We ran HSE06@PBE on 1T-SSeSn and found that its calculated smallest direct gap is 2.004 eV.

When the (11-20) surface plane of HgMgTe2 (space group R3m) (4.6 Å thick film) is calculated with DFT-PBEsol, the electron affinity is 3.5 eV.

When Mn substituting for Ga (site 1 of 2) in Ga2InN3 (space group P63mc) (1/12 substitution) is calculated with DFT-PBE (remark: doubtful: the moment doesn't fit the electron count, so bands are partly filled on this k-mesh), the net spin moment of the cell is 3.875 μB and the largest spin moment on one atom is 3.022 μB.

We ran DFT-PBE on AgAuMg2Zn2 (space group P-6m2) and found that its density of states within about 0.4 eV of the Fermi level is 0.260 states/eV per atom.

We ran PBE+D3(BJ) on Pt3Te5Se (space group R3) and found that its energy of mixing from PtSe2 and PtTe2 in the P-3m1 structure is 8.593 meV/atom.

When a two-dimensional (2D) nanosheet of MoS6TaW (space group Cm) (2-layer) is calculated with r²SCAN+D3(BJ), the cleavage energy is 0.5 J/m2.

We ran DFT-r2SCAN on N substituting for C (site 4 of 5) in SiC (silicon carbide) (space group P3m1) (1/20 substitution) and found that its calculated widest gap near the Fermi level is 1.676 eV and its calculated gap between filled and empty levels is 0.000 eV. In the lab, undoped SiC (hexagonal, P63mc) shows a band gap of 2.86 eV (single crystal, 300 K, indirect, optical absorption).

We ran DFT-PBEsol on NNa3O6P2 (space group Imm2) (remark: doubtful) and found that its hole mass (harmonic mean over directions) is 6.557 m_e.

When SrF2 (strontium fluoride) (space group Pnma) is calculated with DFT-PBEsol, the volume is 15 Å³/atom. Experimentally, SrF2 (Fm-3m) has a volume of 16.26 Å³/atom (diffraction).

When Ag substituting for Ir in IrRu (space group R-3m) (1/16 substitution) is calculated with MACE-MPA-0 (machine-learned potential), the substitution energy is 1.9 eV.

When CdHgTe2 (space group P3m1) is calculated with DFT-PBE, the lattice constant a is 4.679 Å and the lattice constant c is 7.670 Å.

We ran PBEsol+D3 on a neutral C interstitial in SnSi5C6 (space group C2) (36-atom cell) and found that its net spin moment of the cell is 1.998 μB and its largest spin moment on one atom is 0.245 μB.